Computed values

Q: What does PET-OMat-S (machine-learned potential) give for the (11-20) surface of TaFeB4 (P6/mmm) (6.2 Å film)?
A: The specific surface energy is 2.28 J/m2.

Q: What does DFT-PBEsol give for As replacing Cr in cubic CrIr3 (Pm-3m) (1/8 substitution)?
A: The cell parameter a is 3.786 Å, the ⟨d_NN⟩ (dopant site, 12-fold coordination) is 2.729 Å and the relative change in volume per atom is 0.705 %.

Task: estimate the DFT-r2SCAN result for neutral C at an interstitial site in trigonal Ti6AuAs2 (P31m) (27-atom supercell, referenced to the pure elements).
Answer: ΔE_f 0.76 eV

Q: What does SCAN+rVV10 give for Nb replacing Mo in trigonal TaMoAs2 (P-3m1) (1/9 substitution)?
A: The DOS within ~0.4 eV of E_F is 0.406 states/eV per atom.

Task: estimate the DFT-r2SCAN result for La substituting for Nb in A15 Nb3Sn (Pm-3n) (1 in 24).
Answer: DOS within ~0.4 eV of E_F 1.026 states/eV per atom

Task: estimate the SOGGA result for the neutral Pd vacancy (4-fold site) in tetragonal Y2Pd3CuGa4 (P-4m2) (30 atoms per supercell).
Answer: DOS within ~0.4 eV of E_F 0.528 states/eV per atom

Task: estimate the vdW-DF2 result for a neutral Sn vacancy in BaAu2AlSn (P4/nmm) (30-atom cell).
Answer: DOS within ~0.4 eV of E_F 0.499 states/eV per atom

Q: What does DFT-r2SCAN give for a neutral Sc vacancy in ScTaC2 (Pmmn) (32-atom cell)?
A: The DOS within ~0.4 eV of E_F is 0.228 states/eV per atom.

Task: estimate the PET-MAD-S 1.6 (machine-learned potential) result for Br replacing Se in cubic MgHg3Se4 (P-43m) (1/16 substitution).
Answer: energy of substitution -0.65 eV

Q: What does DFT-HSE06 give for monoclinic YCu2O4 (C2/c)?
A: The highest spin moment of any atom is 0.644 Bohr magnetons.

Q: What does DFT-PBEsol give for monoclinic SrGaF5 (C2/c)?
A: The E_f is -3.19 eV per atom.

Task: estimate the DFT-HSE06 result for the (11-20) surface of Sc4SnBiN2 (P-6m2) (5.0 Å film).
Answer: DOS within ~0.2 eV of E_F 0.649 states/eV per atom

Q: What does r2SCAN+D3(BJ) give for monoclinic B2NAs (C2)?
A: The cell parameter a is 17.88 Å, the lattice parameter b is 4.859 Å, the c is 5.358 Å, the density ρ is 3.184 g/cc, the ⟨d_NN⟩ is 1.587 Å and the lattice parameter β (conventional cell) is 97.63 deg.

Q: What does DFT-HSE06 give for P replacing N in trigonal RuCd2C6N6 (P-31m) (1/18 substitution)?
A: The calculated maximum gap around the Fermi energy is 3.304 eV and the calculated energy gap between occupied and unoccupied states is 3.304 eV.

Task: estimate the DFT-PBEsol result for orthorhombic Ir2RhAl8 (Immm).
Answer: softest optical mode frequency at q = 0 (negative if unstable) 13.35 cm^-1

Q: What does r2SCAN+SOC give for C substituting for As (site 6 of 6) in Ga4PAs3 (Cm) (1 in 12) (remark: doubtful: it includes the strain energy of another functional's geometry)?
A: The energy of substitution is 2.72 eV.

Q: What does DFT-r2SCAN give for the neutral Ba vacancy in tetragonal BaAuAl2Ge (I4mm) (25-atom supercell, referenced to the pure elements)?
A: The ΔE_f is 3.32 eV.

Task: estimate the MS2 result for monoclinic AcHO2 (P21) (remark: doubtful).
Answer: m_h* (harmonic average over directions) 1.835 mₑ

Q: What does DFT-r2SCAN give for monoclinic V3SnO8 (P2)?
A: The cell parameter a is 4.536 Å, the lattice parameter b is 5.506 Å and the c is 4.927 Å.

Q: What does r2SCAN+D3(BJ) give for the neutral Nb vacancy (site 1 of 2) in monoclinic HfNb2TiO8 (Pm) (24-atom supercell, referenced to the pure elements)?
A: The ΔE_f is 6.34 eV.

Task: estimate the sX-LDA result for the (110) facet of tetragonal LiTlSe2 (I-42d) (10.5 Å slab).
Answer: calculated lowest direct band-gap energy E_dir 1.733 eV

Q: What does AM05 give for monoclinic Mg3Zn5O8 (Pm)?
A: The m_h* (harmonic average over directions) is 0.738 mₑ.

Task: estimate the DFT-PBEsol result for the (110) facet of tetragonal Hf3Mn2Pd (P4/mmm) (4.5 Å slab).
Answer: DOS within ~0.2 eV of E_F 1.016 states/eV per atom, spin polarization near the Fermi level -35.33 % and highest spin moment of any atom 1.915 Bohr magnetons

Task: estimate the DFT-r2SCAN result for tetragonal actinium oxybromide (AcOBr) (P4/nmm).
Answer: calculated maximum gap around the Fermi energy 4.727 eV and calculated energy gap between occupied and unoccupied states 4.727 eV

Q: What does rev-vdW-DF2 give for a sheet of AsP5 (Cm) (1 layer) (remark: doubtful)?
A: The IP is 5.11 eV.

Task: estimate the DFT-r2SCAN result for Zn2Hg2SeTe3 (Cm).
Answer: volume 30.4 Å³ per atom

Q: What does DFT-r2SCAN give for the (11-20) facet of hexagonal Ti4AlSiC2 (P-6m2) (7.6 Å slab)?
A: The work function φ is 3.26 eV.

Q: What does BEEF-vdW give for a (110)-oriented film of Ti3W2Zn (≈9 Å thick, Ti → Hf substitution at the outermost Ti sites)?
A: The DOS within ~0.2 eV of E_F is 1.046 states/eV per atom.

Task: estimate the BEEF-vdW result for neutral interstitial Si in monoclinic Hf2ZrNi4Si4 (C2/m) (33-atom supercell, referenced to the pure elements) (remark: doubtful: it includes the strain energy of another functional's geometry).
Answer: ΔE_f 3.24 eV

In experiments on ZrNCl (R-3m), the smallest direct gap is 3.4 eV (at an unstated temperature, by optical absorption).
Q: What does GW (G₀W₀@r2SCAN) give for alpha-zirconium nitride chloride (Pmmn)?
A: The calculated lowest direct band-gap energy E_dir is 2.942 eV.

Task: estimate the vdW-DF2 result for the (11-20) facet of trigonal TaV3Ga2C2 (P3m1) (7.4 Å slab).
Answer: DOS within ~0.2 eV of E_F 0.754 states/eV per atom

Q: What does HISS give for a (100)-oriented film of BaMgAsF (~11 Å thick, indexed on the ordered crystal's axes)?
A: The IP is 4.22 eV.